{"compound": "Ga2Rh5As", "space_group": "Pbam", "system": "(100) in-plane biaxial strain of +1%", "method": "MACE-MPA-0 (machine-learned potential)", "mean atomic volume [Å^3/atom]": 14.4}
{"compound": "PbTe", "space_group": "P63/mmc", "method": "GGA-PBE", "mean atomic volume [Å^3/atom]": 35.8, "observed": "PbTe (Fm-3m): volume 33.61 Å³/atom (298 K, diffraction)"}
{"compound": "CoFeGeSi", "space_group": "P21", "method": "rSCAN", "mean atomic volume [Å^3/atom]": 11.5}
{"compound": "Ni2Pt3Fe", "space_group": "Pmmm", "method": "EAM (force field)", "mean atomic volume [Å^3/atom]": 12.7}
{"compound": "AlCu2Co", "space_group": "Cmmm", "method": "GGA-PBE", "mean atomic volume [Å^3/atom]": 12.3}
{"compound": "K3TaNb2O9", "space_group": "Amm2", "system": "+3% biaxial strain in the (100) plane", "method": "r²SCAN", "mean atomic volume [Å^3/atom]": 13.5}
{"compound": "CdBi2", "space_group": "I4122", "method": "r²SCAN", "mean atomic volume [Å^3/atom]": 35.0}
{"compound": "InAuSe2", "space_group": "I4/mcm", "method": "PET-OMAD-S (machine-learned potential)", "mean atomic volume [Å^3/atom]": 21.7}